Simulation summary

Compound; Symmetry; System; Theory; Remark; Result; experiment
tetragonal AsCaCs; P4/nmm; -; DFT (PBEsol); -; bulk modulus 22 GPa; -
Mg2SnGeAs4; I-4; -; MACE-MPA-0 (machine-learned potential); -; volume 27.0 Å³/atom; -
tetragonal AsK2Mg2P; P4mm; -; LAK; -; formation energy -0.78 eV/atom; -
monoclinic silver bismuthate; C2/m; -; r2SCAN meta-GGA; without LO-TO splitting; highest zone-center phonon frequency 535 cm-1; -
cubic BaLa2S4; Fd-3m; -; DFT (PBEsol); -; "highest zone-centre vibration of the computed cell 281.2 cm⁻¹; Poisson's ratio (Hill average) 0.420"; -
monoclinic Ni10SbSn; C2/m; -; HSE06 hybrid DFT; -; "density of states within about 0.4 eV of the Fermi level 0.719 states/eV per atom; energy of mixing from Ni5Sb and Ni5Sn in the Cmmm structure 79.76 meV/atom"; -
hexagonal Ga2Ni4ScZr; P-6m2; at the lattice parameters of LaZrNi4Ga2; HSE06 hybrid DFT; -; density of states within about 0.2 eV of the Fermi level 0.566 states/eV per atom; -
monoclinic Hf4SSe5Te2; Pm; -; HISS; -; calculated band gap 0.36 eV; -
CdHf3N4; Pm-3m; -; BEEF-vdW; -; lowest optical phonon at the zone centre (negative if imaginary) 108.8 cm⁻¹; -
monoclinic CdGa4O8Zn; C2/m; +3.6% [001]/[010] shear strain; r2SCAN meta-GGA; -; static dielectric constant 12.7; -
monoclinic Cu2MgSeSiTe3; Cm; ε_biax = +0.75% in the (001) plane; HISS; -; calculated band gap 2.03 eV; -
2H-tungsten(IV) telluride; -; biaxially strained by +2.4% in the (0001) plane, cell otherwise fixed; DFT-LDA; -; "energy relative to the unstrained cell 15.86 meV/atom; mean in-plane stress, positive in tension 4.195 GPa"; -
orthorhombic CSn3; Imm2; -; DFT (PBEsol); -; volume 25.2 Å³/atom; -
tetragonal Al3NbPd2; P4/mmm; -; DFT (PBEsol); -; "lowest optical phonon at the zone centre (negative if imaginary) 88.10 cm⁻¹; resistivity from phonons at 300 K (in the basal plane) 19.55 μΩ cm; resistivity from phonons at 300 K (along c) 17.24 μΩ cm; electron-phonon coupling constant λ 0.449; electrons' mean free path at 300 K 9.888 nm"; -
tetragonal gallium(III) antimonide; P42/mnm; -; HSE06 hybrid DFT; -; calculated smallest direct gap 0.740 eV; GaSb (zincblende, F-43m): band gap = 0.7 eV (300 K)
tetragonal GeMoSi; I4mm; -; DFT (PBEsol); -; bulk modulus 198 GPa; -
monoclinic AgAsCl6K; C2; -; r2SCAN meta-GGA; doubtful: two programs disagree under PBEsol; lattice constant c 6.596 Å; -
Ga3AlP2As2; R3m; +3% biaxial strain in the (11-20) plane, other dimensions held; DFT (PBEsol); doubtful; static dielectric constant 14.5; -
tetragonal PoRb2; I4/mmm; -; DFT-LDA; -; volume 51.0 Å³/atom; -
hexagonal Be5Hf; P6/mmm; -; r2SCAN meta-GGA; -; volume 10.1 Å³/atom; -
tetragonal C2N2NbTi3; I4/mmm; at the lattice parameters of HfTi3C2N2; HSE06 hybrid DFT; -; calculated band gap 0.00 eV; -
triclinic Ag2AsO6P; P-1; -; r2SCAN meta-GGA; -; "density 5.757 g/cm³; mean distance to the nearest neighbour 1.770 Å; lattice constant a 5.997 Å; lattice constant b 6.618 Å; lattice constant c 6.669 Å; mean distance from the P site to its 4 nearest neighbours 1.688 Å"; -
trigonal IrTe2Tl; P-3m1; at the lattice parameters of KIrTe2; r2SCAN meta-GGA; without LO-TO splitting; highest zone-center phonon frequency 172 cm-1; -
monoclinic AlMgN3Si; P21; -; evGW0@r2SCAN; -; calculated band gap 6.25 eV; -
tetragonal GeNi2Pd; P4/mmm; -; rVV10; -; formation energy -0.21 eV/atom; -
defect chalcopyrite zinc aluminum telluride; -; -; DFT (PBEsol); -; volume 30.0 Å³/atom; -
cubic TiW; Fd-3m; at the lattice parameters of VW; DFT (PBEsol); -; "density of states within about 0.2 eV of the Fermi level 1.367 states/eV per atom; mean Fermi velocity 4.572 10⁵ m/s"; -
monoclinic AgAl2ClO3; Cm; -; r2SCAN meta-GGA; -; mean electron effective mass 0.41 m_e; -
trigonal Al4As3B2P3; P3m1; -; r2SCAN+D4; -; mean electron effective mass 0.19 m_e; -
NiBiTe; Pmn21; -; HSE06 hybrid DFT; -; calculated band gap 0.00 eV; -
monoclinic Ge2S2Se4Te; C2; [010] axis strained uniaxially by -3%; DFT-LDA; -; volume 22.1 Å³/atom; -
tetragonal digallium pentatelluride; I4/m; ε_biax = +2.4% in the (001) plane; r2SCAN meta-GGA; -; "lowest optical phonon at the zone centre (negative if imaginary) 70.02 cm⁻¹; mean lattice thermal conductivity at 300 K 2.370 W/(m K); lattice thermal conductivity across the c axis at 300 K 1.835 W/(m K); lattice thermal conductivity along the c axis at 300 K 3.439 W/(m K); mean lattice thermal conductivity at 300 K with a single isotope of each element 2.404 W/(m K)"; -